| Formula | Symmetry | System | Functional | Remark | Result | measured |
|---|---|---|---|---|---|---|
| monoclinic W₂NbTaC₄ | P2/m, no. 10 | - | DFT-r2SCAN | - | lattice parameter a 5.404 Å; b 3.128 Å; c-axis lattice parameter 5.414 Å; volumetric mass density 13.27 g/cm3; avg. NN distance r_NN 2.199 Å; conventional unit cell angle β 109.5 degrees | - |
| cubic GaIrLi₂ | F4̄3m, no. 216 | - | optB86b-vdW | - | electronic DOS in a window of about ±0.2 eV centered on the Fermi energy 0.292 states/eV per atom; average Fermi velocity 8.158 10⁵ m/s | - |
| trigonal V₂W₂Se₃Te₅ | P3m1, no. 156 | FM | LAK | doubtful: it includes the strain energy of another functional's geometry | enthalpy of formation -0.28 eV/atom | - |
| In₂BiSbTe₆ | - | freestanding sheet | DFT-PBE | doubtful | ionization energy 5.20 eV | - |
| monoclinic SiGe | Cm, no. 8 | - | GFN1-xTB (tight binding) | - | lowest optical-branch frequency at the BZ center (negative for an imaginary mode) 51.73 cm^-1 | - |
| hexagonal SrKCO₃F | P6̄m2, no. 187 | - | CHGNet 0.3.0 (machine-learned potential) | - | volume 16.6 Å³ per atom | volume 16.07 Å³/atom (293 K, diffraction) |
| h-BN | P63/mmc | at 3 GPa | DFT-HSE06 | - | calculated bandgap 4.46 eV | BN (hexagonal, P63/mmc) at ambient pressure: band gap 6.4 eV (approximate) |
| TiNbMo4 | P2/m | - | PET-OMAD-S (machine-learned potential) | - | shear modulus (VRH average) 71.81 GPa; Young's modulus (Voigt–Reuss–Hill average) 193.7 GPa; isotropic Poisson ratio (VRH) 0.349; polycrystalline longitudinal elastic wave velocity v_l 5.766 km/s; polycrystalline transverse sound velocity 2.780 km/s; Debye temperature from elastic constants 372.1 K | - |